With r²SCAN+D3(BJ), we obtain for Ag₂Cl₆Zr (No. 148) a formation energy of -1.47 eV/atom.

Calculations on fcc argon (at 6 GPa) with HSE06+D3 yield a computed smallest direct gap of 11.08 eV. In experiments on Ar (fcc, Fm-3m) at ambient pressure, the band gap is 14.15 eV.

With DFT-r2SCAN, we obtain for B2 ruthenium aluminide (No. 221) (+1.6% biaxial strain in the (110) plane) a volume of 13.5 Å³/atom. In experiments on unstrained RuAl (Pm-3m), the volume is 13.39 Å³/atom (diffraction).

With HSE06+D3, we obtain for HfSn2PtSe8 (P2/m) a volume of 25.6 Å³/atom.

Calculations on iron disilicide (No. 64) (-2% biaxial strain in the (010) plane) with GLLB-SC yield a mean electron effective mass of 3.51 m_e.

Calculations on ordered InZrSe₁.₅S₁.₅ (No. 6) with r²SCAN+SOC yield a formation energy of -1.07 eV/atom.

Calculations on Fe3CoPd2Ni6 (P4mm) (+1.5% biaxial strain in the (110) plane) with EAM (force field) yield a volume of 12.0 Å³/atom.

With DFT-r2SCAN, we obtain for CaGa₄O₇ (No. 15) a volume of 13.7 Å³/atom. Experimentally, CaGa4O7 (C2/c) has a volume of 13.36 Å³/atom (diffraction).

Calculations on Ge₂La₂N₂PdPt (No. 115) (+1.6% uniaxial strain along [110], other dimensions held) with TM yield a density of states within about 0.2 eV of the Fermi level of 0.411 states/eV per atom.

Calculations on Br₆PbSbTl (No. 149) with DFT (LDA) yield a computed band gap of 2.08 eV.

With DFT-PBEsol, we obtain for NiRhTa₄ (No. 97) a density of 15.35 g/cm³, a mean distance to the nearest neighbour of 2.594 Å, a lattice constant a of 6.215 Å, a lattice constant c of 4.959 Å and a mean distance from the Ni site to its 10 nearest neighbours of 2.617 Å.

Calculations on CdClI (P2/m) with PBEsol+D3 yield a volume of 27.8 Å³/atom.

With DFT-PBEsol, we obtain for Al₅IrTi₄ (No. 123) a density of states within about 0.2 eV of the Fermi level of 0.806 states/eV per atom, a shear modulus (Hill average) of 80.68 GPa, a Young's modulus (Hill average) of 201.5 GPa, an elastic constant C11 of 248.6 GPa, an elastic constant C12 of 64.79 GPa and an elastic constant C13 of 101.8 GPa.

Calculations on Cd₂GaLiS₄ (No. 82) (+3% biaxial strain in the (001) plane) with GLLB-SC yield a mean electron effective mass of 0.24 m_e.

Calculations on La₄N₄NiPd (No. 65) (+2.4% biaxial strain in the (001) plane) with DFT-r2SCAN yield an energy relative to the unstrained cell of 13.86 meV/atom and a mean in-plane stress, positive in tension of 5.187 GPa.

Calculations on Co₂Ge₄Ti₃ (No. 12) with DFT-r2SCAN yield a computed band gap of 0.00 eV.

With WC, we obtain for Al₃Ca₂MgNi₄ (No. 115) a density of states within about 0.2 eV of the Fermi level of 0.574 states/eV per atom.

With LDA (VWN), we obtain for InPd₅Sc₄ (No. 123) a density of states within about 0.2 eV of the Fermi level of 0.647 states/eV per atom.

Calculations on IrLaSe₂Y₅ (No. 38) with MACE-MPA-0 (machine-learned potential) yield a shear modulus (Hill average) of 25.25 GPa, a Young's modulus (Hill average) of 66.54 GPa, a Poisson's ratio (Hill average) of 0.318, a longitudinal speed of sound in a polycrystal of 3.748 km/s, a transverse speed of sound in a polycrystal of 1.937 km/s and an elastic Debye temperature of 219.1 K.

With DFT-r2SCAN, we obtain for ordered AlP₀.₂Sb₀.₈ (No. 82) (at 4.5 GPa) (remark: doubtful) a mean electron effective mass of 0.32 m_e.

Calculations on Na₉PTe₃ (No. 221) with DFT-PBEsol (remark: doubtful) yield a mean electronic relative permittivity of 5.443 and a long-wavelength refractive index (mean over directions) of 2.333.

Calculations on dithallium telluride (No. 164) (+1.5% biaxial strain in the (0001) plane) with DFT-HSE06 yield a computed smallest direct gap of 1.036 eV, an energy relative to the unstrained cell of 1.766 meV/atom and a mean in-plane stress, positive in tension of 0.396 GPa.

With SevenNet-0 (machine-learned potential), we obtain for Cs2SrSnGeTe4 (Cm) a lowest optical phonon at the zone centre (negative if imaginary) of 22.14 cm⁻¹.

Calculations on AgAl₅CuRh (No. 156) with MACE-MPA-0 (machine-learned potential) yield an elastic constant C11 of 160.2 GPa, an elastic constant C12 of 94.70 GPa, an elastic constant C13 of 53.42 GPa, an elastic constant C33 of 181.2 GPa and an elastic constant C44 of 19.52 GPa.

Calculations on Zr3TiNb2Ge4 (Amm2) with PET-MAD-S 1.6 (machine-learned potential) yield a volume of 18.0 Å³/atom.

Calculations on Mn₂PtSc₃ (No. 123) with DFT-PBEsol yield a density of states within about 0.2 eV of the Fermi level of 0.961 states/eV per atom, a spin polarisation near the Fermi level of -54.09 % and a largest spin moment on one atom of 1.972 μB.

With PBEsol+DMFT, we obtain for PdPt₂Sb₂ (No. 166) a largest lasting moment of a d shell in the paramagnet of 0.000 μB, a largest instantaneous moment of a d shell of 0.709 μB and a mass enhancement of the quasiparticles of 1.006.

Calculations on carbon dioxide (No. 136) (at 0.5 GPa) with DFT-r2SCAN (remark: doubtful) yield a hole mass (harmonic mean over directions) of 2.753 m_e.

With DFT-PBEsol, we obtain for CrCuIn₂S₄ (No. 38) a formation energy of -0.38 eV/atom.

With HSEsol, we obtain for CdPd2Zn (Fm-3m) a computed band gap of 0.00 eV.

With HSE06+D3(BJ), we obtain for ClHHfS (No. 160) a computed band gap of 3.24 eV.

Calculations on ZrPtSn2S8 (C2/m) with DFT-PBEsol yield a formation energy of -0.68 eV/atom.